DFT results

barium acetylide (space group C2/c) by DFT (PBEsol) (remark: without LO-TO splitting) => highest optical phonon frequency at Γ 1853 cm^-1 [lab value: BaC2 (I4/mmm): highest zone-centre phonon = 1832 cm⁻¹ (powder)]
BaAg₂TiF₈ (space group P2/m) by DFT (r2SCAN) => lowest zone-centre optic mode frequency (negative when imaginary) 42.17 cm^-1, direction-averaged optical dielectric constant 2.754, n_avg (long-wavelength limit, mean over directions) 1.660
FeNi₅ (space group P6̄2m) by DFT (r2SCAN) => heat of formation -0.04 eV per atom
Li2CuSn (space group F-43m) by DFT (LDA) => D(E) averaged from about 0.2 eV below to about 0.2 eV above EF 0.255 states/eV per atom, Fermi-surface average of vF 10.04 10⁵ m/s
TiCu₄Al (space group Cmmm) by HSEsol => D(E) averaged from about 0.2 eV below to about 0.2 eV above EF 0.223 states/eV per atom, G_Hill 59.86 GPa, isotropic Young's modulus in the Voigt–Reuss–Hill (VRH) scheme 158.9 GPa, Poisson's ratio from the Hill-averaged bulk and shear moduli 0.327, polycrystalline longitudinal elastic wave velocity vl 5.656 km/s, S-wave velocity of the polycrystalline material 2.866 km/s
BaGa₂Ge₂ (space group I4/mmm) by DFT (PBEsol) => lowest zone-centre optic mode frequency (negative when imaginary) 73.24 cm^-1, phonon-induced electrical resistivity parallel to the basal plane at 300 K 37.15 μΩ cm, 300 K lattice-scattering resistivity along c 70.29 μΩ cm, electron-phonon mass enhancement parameter λ 1.260, mean free path of electrons at 300 K 3.853 nm
Ba2ZnSbO6 (space group Fm-3m) by DFT (r2SCAN) (remark: doubtful) => electron-phonon mass enhancement parameter λ 0.370, mean free path of electrons at 300 K 2.037 nm
Ti₃Ag (space group Pm3̄n) by EAM (force field) => lowest zone-centre optic mode frequency (negative when imaginary) 67.89 cm^-1
In₂GaAl₂Sb₅ (space group R3m), 0.5 GPa by DFT (PBEsol) (remark: without LO-TO splitting) => highest optical phonon frequency at Γ 317 cm^-1
La₂Al₂SeS₃ (space group Pm) by DFT (PBEsol) => directional harmonic mean hole mass ⟨1/mh*⟩⁻¹ 0.734 m0, G_Hill 43.14 GPa, isotropic Young's modulus in the Voigt–Reuss–Hill (VRH) scheme 107.0 GPa, maximum zone-centre vibrational frequency of the computational cell 382.4 cm^-1, Poisson's ratio from the Hill-averaged bulk and shear moduli 0.240, polycrystalline longitudinal elastic wave velocity vl 5.064 km/s
Cs₂TlCl₅ (space group I4mm) by DFT (r2SCAN) => directional harmonic mean hole mass ⟨1/mh*⟩⁻¹ 2.320 m0
InGa2N3 (space group P3m1), -1.2% biaxial strain in the (0001) plane by SevenNet-l3i5 (machine-learned potential) => strain energy 3.894 meV per atom, average in-plane stress (tensile positive) -4.012 GPa
NaAlSbH (space group P6₃mc) by DFT (PBEsol) => directional harmonic mean hole mass ⟨1/mh*⟩⁻¹ 0.264 m0, G_Hill 18.72 GPa, isotropic Young's modulus in the Voigt–Reuss–Hill (VRH) scheme 46.16 GPa, C11 75.40 GPa, C12 24.37 GPa
Mg2Zn3Se4Te (space group R3m), -2.4% uniaxial strain along [1-100] by hybrid DFT (HSE06) => volume 25.4 Å3/atom
InAl5N6 (space group P3m1) by DFT (r2SCAN) (remark: doubtful) => lattice thermal conductivity in the c direction at 300 K 33.11 W m⁻¹ K⁻¹
LaSc₂Zn (space group P4mm) by DFT (PBEsol) => volume 24.0 Å3/atom
MoSiB₄ (space group P6/mmm), using the MoAlB₄ cell parameters by hybrid DFT (HSE06) => calculated energy gap 0.00 eV
MgCd₂Zn₃Se₆ (space group P3m1) by DFT (r2SCAN) => heat of formation -0.89 eV per atom
Sc₂GaN₃ (space group P3̄m1), biaxially strained by +0.5% in the (0001) plane by DFT (r2SCAN) => strain energy 0.778 meV per atom, average in-plane stress (tensile positive) 2.557 GPa
AgZn₂InO₄ (space group I4̄2m) by DFT (PBEsol) (remark: without LO-TO splitting) => highest optical phonon frequency at Γ 553 cm^-1
MgCd₃S₃Se (space group P3m1), +2.4% biaxial (0001) strain at constant perpendicular cell length by r²SCAN+D4 => direction-averaged optical dielectric constant 5.164, n_avg (long-wavelength limit, mean over directions) 2.272
CaGa2SiN4 (space group I-42m), at 3 GPa by HSE03 => calculated energy gap 3.00 eV
PtSe₂O₈ (space group C2/m) by rVV10 (remark: doubtful: it relaxed to a cell whose proportions differ from the given one's by over 8%) => calculated energy gap 1.62 eV
SrCo₂As₂ (space group I4/mmm) by BEEF-vdW => D(E) averaged from about 0.2 eV below to about 0.2 eV above EF 0.621 states/eV per atom, spin polarisation in the vicinity of the Fermi level 25.10 %, highest spin moment of any atom 0.582 μB